First-principles data

ZnTi2(PO4)3 (space group R-3c, No. 167)
functional: r2SCAN+U
cell volume per atom: 12 A^3/atom

Ba2YCu2InO7 (space group P4/mmm, No. 123)
functional: DFT (r2SCAN)
cell volume per atom: 14 A^3/atom

iron(IV) chloride (space group Cmmm, No. 65)
functional: r2SCAN+U+rVV10
cell volume per atom: 23 A^3/atom

LaAuSb (space group P3m1, No. 156)
functional: r2SCAN+rVV10
cell volume per atom: 27 A^3/atom
measured: LaAuSb (P63/mmc): volume = 26.13 Å³/atom (295 K, diffraction)

Y2InGe2 (space group P4/mbm, No. 127)
functional: DFT (r2SCAN)
cell volume per atom: 23 A^3/atom

Y4CoIn (space group F-43m, No. 216)
functional: DFT (r2SCAN)
cell volume per atom: 26 A^3/atom

Sc2CoGa8 (space group P4/mmm, No. 123)
functional: DFT (r2SCAN)
cell volume per atom: 16 A^3/atom

K2MgPu3O12 (space group P-1, No. 2)
functional: DFT (r2SCAN)
cell volume per atom: 17 A^3/atom